First-principles data

[DFT-HSE06] AgZrHf (I4mm): theoretical band gap = 0.0 eV
[DSH+SOC] LuY2LaO6 (P3m1), -0.5% biaxial strain in the (0001) plane: theoretical band gap = 6.7 eV
[DFT-HSE06] Pb2CdS2Se (P-3m1), at 2 GPa: theoretical band gap = 1.1 eV
[DD-r²SCANH] BaGeF4 (Amm2): theoretical band gap = 6.9 eV
[optB86b-vdW] ZnRb2GeTe4 (I-42m): theoretical band gap = 0.3 eV
[DFT (LDA)] PtLi2Rb2O4 (C2/m), on the lattice of K2Li2PtO4: theoretical band gap = 1.1 eV
[DD-r²SCANH] GaIn2N3 (P-3m1), at 15 GPa: theoretical band gap = 2.2 eV
[HSEsol] Cu2LaSi3 (P6/mmm): theoretical band gap = 0.0 eV
[DFT-HSE06] CaSr2O3 (P-3m1): theoretical band gap = 4.9 eV
[DFT-HSE06] AlYScN3 (P-3m1): theoretical band gap = 1.2 eV
[N12-SX] Pb2AuNi (P-3m1): theoretical band gap = 0.0 eV
[PBEsol+DMFT] GaTiSi (Cmcm), -1.2% biaxial strain in the (001) plane: theoretical band gap = 0.0 eV
[r²SCAN+SOC] InCu3Ba (I4mm), on the lattice of BaAg3In: theoretical band gap = 0.0 eV
[LDA (VWN)] barium disulfide (I4/mcm): theoretical band gap = 1.2 eV; vs experiment: BaS2 (C2/c): band gap 2.72 eV (nanostructure, diffuse reflectance)
[DFT (LDA)] ordered Hf0.5Ti0.5SiO4 (I-4m2): theoretical band gap = 2.7 eV
[DFT-HSE06] Al2B3N5 (Imm2), at 9 GPa: theoretical band gap = 4.5 eV
[DD-RSH-CAM] Ga5InAs6 (P31m), -3% uniaxial strain along [11-20]: theoretical band gap = 1.0 eV
[AM05] CuAuY2Ge2 (P3m1): theoretical band gap = 0.0 eV
[DFT-HSE06] ordered Mg0.5Zn0.5S0.75Te0.25 (Amm2), at 1 GPa: theoretical band gap = 2.0 eV
[PBE0] cadmium metasilicate (R-3): theoretical band gap = 4.9 eV; vs experiment: CdSiO3 (P21/c): band gap 5.1 eV (powder, 10 K, synchrotron UV-VUV luminescence excitation edge)
[N12] Ba2N2Br (C2/c), -2.4% uniaxial strain along [100]: theoretical band gap = 0.0 eV
[DFT-HSE06] Ga2VF4 (I4/mmm): theoretical band gap = 0.0 eV
[r²SCAN+SOC] HfInSb (P4/nmm): theoretical band gap = 0.0 eV
[GW (G0W0@HSE06)] In4Ba3O9 (R-3): theoretical band gap = 3.4 eV